Computed values

## ordered Ta1.5Nb0.5WAg (Pmm2), at 3 GPa
PBEsol results
mean atomic volume: 17 Å^3/atom

## Ta3BC3 (Imm2)
BEEF-vdW results
mean atomic volume: 11 Å^3/atom

## Nb2AuC (P6_3/mmc), +2% biaxial strain in the (11-20) plane
PBEsol results
mean atomic volume: 15 Å^3/atom

## Cd4ZnHgS6 (P1)
HSE06 results
mean atomic volume: 25 Å^3/atom

## MnB4 (Immm)
PBEsol results
mean atomic volume: 7 Å^3/atom
experiment: MnB4 (C2/m): volume = 7.33 Å³/atom (diffraction)

## Al6Te2Se3S (P3m1), +1% biaxial strain in the (0001) plane
PET-OMAD-S+D3(BJ) (machine-learned potential) results
mean atomic volume: 25 Å^3/atom

## MgAgHg2Te4 (Ama2)
r2SCAN results
mean atomic volume: 34 Å^3/atom

## TiTaNbN3 (P3m1)
r2SCAN results
mean atomic volume: 10 Å^3/atom

## matlockite-type GdOCl, +1.5% uniaxial strain along [001]
GAM results
mean atomic volume: 19 Å^3/atom

## IrNiCu2Ag3 (Cm)
PBEsol results
mean atomic volume: 14 Å^3/atom

## hexagonal CrSi2, +1.5% biaxial strain in the (0001) plane
PET-MAD-S 1.6 (machine-learned potential) results
mean atomic volume: 12 Å^3/atom
experiment: unstrained CrSi2 (P6422): volume = 12.02 Å³/atom (diffraction)

## PtAu5 (P-62m)
EAM (force field) results
mean atomic volume: 17 Å^3/atom

## Mg5NbO6 (C2/m)
PBEsol results
remark: doubtful: a missing or small moment may come from starting with too little spin, or none
mean atomic volume: 10 Å^3/atom

## Sr2Pt3Sb4 (P-4m2)
r2SCAN results
mean atomic volume: 26 Å^3/atom

## Ga2SiGeO6 (P31m), at 3 GPa
HSE06 results
mean atomic volume: 12 Å^3/atom

## body-centered cubic Sn
PBEsol results
mean atomic volume: 26 Å^3/atom
experiment: Sn (I41/amd): volume = 27.05 Å³/atom (diffraction)